With HSE06, we obtain for a BeCd2SeTe2(010) slab [Imm2] (thickness t = 6.4 Å) a computed smallest direct gap of 1.925 eV.

With HSEsol, we obtain for Pb4GeSe5 [I4] a computed smallest direct gap of 0.921 eV. In experiments on Pb4GeSe5 (alloy, Fm-3m), the band gap is 0.35 eV (300 K).